Computed values

crystal; symmetry; system; measured; functional; remark; result
TiCu2Ga5; I4/mmm; +1% biaxial strain in the (001) plane; -; PET-OMAD-S (machine-learned potential); -; volume 14.2 Å^3/atom
V2W3Sn; Cmmm; -; -; DFT-PBEsol; -; formation energy from the elements 0.20 eV/atom
Fe2Pt2PdNi2; C2/m; +1% uniaxial strain along [001]; -; DFT (r2SCAN); -; "near-Fermi-level density of states (DOS, window half-width ≈ 0.2 eV) 0.750 states/eV per atom; spin polarization P close to the Fermi level -66.06 %; largest on-site spin moment 3.151 μB"
Nb4Ni3Rh; Pmmm; -; -; DFT (r2SCAN); -; near-Fermi-level density of states (DOS, window half-width ≈ 0.2 eV) 0.856 states/eV per atom
Mn4CuC2As; P-6m2; -; -; DFT (r2SCAN); -; "near-Fermi-level density of states (DOS, window half-width ≈ 0.2 eV) 0.392 states/eV per atom; spin polarization P close to the Fermi level -19.75 %; G_VRH 66.67 GPa; E_VRH 171.9 GPa; second-order elastic constant C11 253.3 GPa; second-order elastic constant C12 117.8 GPa"
PdGe (palladium monogermanide); F-43m; -; -; AM05; -; "near-Fermi-level density of states (DOS, window half-width ≈ 0.2 eV) 0.469 states/eV per atom; avg. Fermi velocity v_F 9.111 10⁵ m/s"
CdSnP2 (cadmium tin diphosphide); Amm2; -; -; DFT-PBEsol; doubtful: it relaxed to a cell whose proportions differ from the given one's by over 8%; "near-Fermi-level density of states (DOS, window half-width ≈ 0.4 eV) 0.163 states/eV per atom; total energy with respect to the I-42d-ordered phase 71.61 meV per atom"
Mg3Cd2HgSe6; P3m1; -; -; ωB97X; -; calculated band-gap energy 5.82 eV
CrAu3; Pm-3m; +2% biaxial strain in the (001) plane; -; hybrid DFT (HSE06); -; "near-Fermi-level density of states (DOS, window half-width ≈ 0.2 eV) 0.236 states/eV per atom; spin polarization P close to the Fermi level -29.80 %; largest on-site spin moment 4.155 μB"
MoS3; Pnma; +2.4% biaxial strain in the (001) plane, other dimensions held; -; r²SCAN+rVV10; -; calculated band-gap energy 0.92 eV
C8H4N2Se2; P21/c; at 1.5 GPa; -; r²SCAN+D3(BJ); -; volume 11.2 Å^3/atom
LaPtPb2Si; I4mm; +1.2% uniaxial strain along [110]; -; PET-OMAD-S (machine-learned potential); -; volume 24.3 Å^3/atom
PbAl2O4 (lead aluminate); P21/m; -; -; AM05; doubtful: it includes the strain energy of another functional's geometry; formation energy from the elements -2.41 eV/atom
U2Pd2Sn; P4/mbm; -; ordered moment 1.89 μB (for U); DFT (r2SCAN); doubtful: the cell isn't fully relaxed; "near-Fermi-level density of states (DOS, window half-width ≈ 0.2 eV) 1.178 states/eV per atom; spin polarization P close to the Fermi level 49.32 %; largest on-site spin moment 2.504 μB"
Sr2WO4; I4/mmm; +3% biaxial strain in the (100) plane; -; vdW-DF3-opt2; -; "near-Fermi-level density of states (DOS, window half-width ≈ 0.2 eV) 0.315 states/eV per atom; energy relative to the unstrained structure 15.63 meV per atom; mean biaxial stress (tension positive) 5.914 GPa"
RuAsSe; P21; +1% biaxial strain in the (001) plane; -; PET-OMAD-S (machine-learned potential); -; volume 17.6 Å^3/atom
rhombohedral Ba2BiTaO6; -; +3.6% shear strain between [1-100] and [0001]; -; hybrid DFT (HSE06); doubtful; directionally averaged hole effective mass (harmonic mean) 0.398 m0
Cs2BaCd2Se4; C2/m; -; -; DFT-PBEsol; -; K_0 20 GPa
Co7Au2; P-31m; on the lattice of Pd7Au2; -; HSE12s; -; net spin moment 1.79 μB/atom
C2H6Br5SeTa; Cmc21; +1.6% biaxial strain in the (100) plane, other dimensions held; -; r²SCAN+rVV10; -; calculated band-gap energy 2.27 eV
Mo6RhPd; Pm-3; -; -; MACE-MPA-0 (machine-learned potential); -; volume 15.6 Å^3/atom
PbCd2ZnSe4; P1; P1 order with 58% unlike pairs; -; DFT (LDA); -; directionally averaged hole effective mass (harmonic mean) 0.700 m0
Fr8HfZrTe8; Amm2; -; -; DFT-PBEsol; -; formation energy from the elements -0.96 eV/atom
Co2Cu5Al; R-3m; -; -; DFT-PBEsol; -; "near-Fermi-level density of states (DOS, window half-width ≈ 0.2 eV) 0.631 states/eV per atom; spin polarization P close to the Fermi level -44.74 %; largest on-site spin moment 1.573 μB"